Calculations on a freestanding sheet of ZrTe3 with EV93 (remark: doubtful) yield a work function of 4.40 eV.
Calculations on the (010) Mo2W4Nb surface (Fmm2, no. 42) (film thickness 8.9 Å) with rev-vdW-DF2 yield a work function of 4.89 eV.
With r2SCAN+rVV10, we obtain for the (010) Cu2Mg5Ca surface (Immm, no. 71) (film thickness 8.2 Å) a work function of 3.35 eV.
Calculations on the (001) Co2TaB4 surface (Immm, no. 71) (film thickness 12.4 Å) with HSE06 hybrid DFT yield a work function of 5.28 eV.
Calculations on the (11-20) surface of Cs3K2AuAs2 (R-3m) (8.9 Å film) with N12 (remark: doubtful) yield a work function of 1.92 eV.
With DFT-LDA, we obtain for the (0001) Al2Au3 surface (R-3m, no. 166) (film thickness 10.3 Å) a work function of 4.20 eV.
With DFT-LDA, we obtain for the (001) V2TaN surface (C2/m, no. 12) (film thickness 8.4 Å) (remark: doubtful) a work function of 3.84 eV.
Calculations on the (100) AlLa2Si surface (P21/m, no. 11) (film thickness 17.5 Å) with DFT-LDA yield a work function of 3.66 eV.
Calculations on the (110) Hf4C3N surface (P4/mmm, no. 123) (film thickness 6.9 Å) with DFT (PBEsol) (remark: doubtful) yield a work function of 3.39 eV.
Calculations on the (001) FeSi2 surface (P4/mmm, no. 123) (film thickness 20.4 Å) with r2SCAN meta-GGA yield a work function of 5.59 eV. In experiments on FeSi2 (Cmce), the work function is 4.7 eV (film, ultraviolet photoelectron spectroscopy).
With DFT (PBEsol), we obtain for the (100) Ir2Hf2Ca surface (I4/mmm, no. 139) (film thickness 4.4 Å) a work function of 3.39 eV.
Calculations on the (100) surface of SrAu2AgGe (Imm2) (8.8 Å film) with DFT (PBEsol) yield a work function of 3.76 eV.
With r2SCAN meta-GGA, we obtain for the (010) Ti6C5O surface (C2/m, no. 12) (film thickness 9.1 Å) a work function of 4.01 eV.
Calculations on the (001) surface of NiAu (P4/nmm) (13.9 Å film) with DFT (PBEsol) yield a work function of 5.10 eV.
With r2SCAN meta-GGA, we obtain for the (100) surface of YbAu2Si2 (I4/mmm) (8.5 Å film) a work function of 4.30 eV.
With DFT (PBEsol), we obtain for the (11-20) surface of BaSrPt2Ga2 (P-3m1) (10.9 Å film) a work function of 3.21 eV.
Calculations on the (010) InCu2Pd3 surface (Cmmm, no. 65) (film thickness 18.5 Å) with HSE06 hybrid DFT yield a work function of 4.39 eV.
Calculations on the (101) surface of CaRuP (P4/nmm) (10.4 Å film) with DFT (PBEsol) (remark: doubtful: the cells may differ in a second way, such as a distortion that only some of them made, so their differences needn't come from the stated change) yield a work function of 3.35 eV.
With HSE06 hybrid DFT, we obtain for the (110) surface of Zr3TiRh4 (P4/mmm) (4.4 Å film) a work function of 3.79 eV.
Calculations on a (001) film of Mo2Pd3 (about 10 Å thick ({100} on the underlying cubic axes), with Pt for the outermost Pd) with vdW-DF3-opt1 yield a work function of 4.92 eV.
With HSE06 hybrid DFT, we obtain for a (111) film of Hf3Si (about 7 Å thick, with Nb for the outermost Hf) a work function of 4.49 eV.
With DFT (PBEsol), we obtain for the (001) VIn2O5 surface (Cmcm, no. 63) (film thickness 5.1 Å) a work function of 3.42 eV.
With HSE06 hybrid DFT, we obtain for the (100) ordered Ga0.5Al0.5As surface (Imm2, no. 44) (film thickness 7.4 Å) (remark: doubtful: this k-mesh is coarse for a metal) a work function of 5.67 eV.
With r2SCAN+rVV10, we obtain for the (100) surface of Y2Cr2CSi2 (C2/m) (4.3 Å film) a work function of 3.94 eV.
Calculations on the (101) Al3Pd2Nb surface (P4/mmm, no. 123) (film thickness 14.1 Å) with DFT (PBEsol) yield a work function of 4.50 eV.
With HSE12s, we obtain for the (100) Al4Cu2Ir2Ru surface (I-4m2, no. 119) (film thickness 6.1 Å) a work function of 4.44 eV.
Calculations on the (11-20) surface of HfZr2NbN4 (R-3m) (4.8 Å film) with TM yield a work function of 3.46 eV.
Calculations on the (100) surface of CaPdBi (Pnma) (7.4 Å film) with r2SCAN+SOC yield a work function of 3.86 eV.
Calculations on the (101) Ag2Au4Ca surface (I4/mmm, no. 139) (film thickness 12.8 Å) with HSE06 hybrid DFT yield a work function of 4.49 eV.
Calculations on the (010) Al3BP3As surface (Pmm2, no. 25) (film thickness 9.3 Å) with DFT (PBEsol) yield a work function of 4.98 eV.
Calculations on the (110) Rh3MnZr4 surface (P4/mmm, no. 123) (film thickness 11.4 Å) with HSE06 hybrid DFT (remark: doubtful) yield a work function of 3.86 eV.
With r2SCAN+SOC, we obtain for the (110) surface of CaMgY2 (P4/mmm) (7.9 Å film) a work function of 3.08 eV.